Calculated properties

Calculations on rhombohedral LuAuF6 [R-3] with HSE06 hybrid DFT yield a formation energy of -2.32 eV/atom.

Calculations on hexagonal Ti3MoN4 [P-6m2] with HSE06 hybrid DFT yield a formation energy of -1.31 eV/atom.

With r2SCAN+SOC, we obtain for orthorhombic La2Ga3Ge [Pmm2] a formation energy of -0.85 eV/atom.

Calculations on rhombohedral Sb2Se3 [R-3c] with r2SCAN meta-GGA yield a formation energy of -0.18 eV/atom. Experiment gives Sb2Se3 (Pnma) a formation enthalpy of -127.9 kJ/mol (powder, 298.15 K, direct-synthesis block calorimetry).